Calculated properties

tetragonal lead magnesium sulfide Pb3MgS4 in P4/mmm, #123, (001) biaxial strain, ε = +3%
functional: PBEsol+SOC
calculated band gap: 0.15 eV

tin disulfide, 2D sheet, +2% in-plane biaxial strain
functional: r2SCAN
mean distance to the nearest neighbour: 2.595 Å
height between the outermost atoms: 2.874 Å
shortest distance from S to its first shell of neighbours: 2.595 Å
longest distance from S to its first shell of neighbours: 2.595 Å

Cd2ZnS3 in Cc
functional: HSE06
calculated band gap: 2.31 eV

cubic copper lead tungsten sulfide Cu6PbWS8 in F-43m, #216, lattice fixed to that of Cu6PbWSe8
functional: HSE06
calculated smallest direct gap: 0.705 eV

Gd3Pb7 in Cmmm
functional: r2SCAN
longitudinal speed of sound in a polycrystal: 2.831 km/s
transverse speed of sound in a polycrystal: 1.528 km/s
elastic Debye temperature: 165.6 K

PuPt in Pm-3m
functional: PBEsol
energy of formation: -0.82 eV/atom

hexagonal intermetallic CoNi3 in P-6m2, #187, (0001) biaxial strain, ε = +1%
functional: PBEsol
mean Fermi velocity: 2.377 10⁵ m/s
spin polarisation near the Fermi level: -77.28 %
largest spin moment on one atom: 1.682 μB
energy relative to the unstrained cell: 2.949 meV/atom
mean in-plane stress, positive in tension: 4.345 GPa
expt.: unstrained CoNi3 (alloy, Fm-3m): ordered moment 1.9 μB (for Co, neutron diffuse scattering)

Ti5Ru3 in Im-3m
functional: PBEsol
net moment: 0.05 μB/atom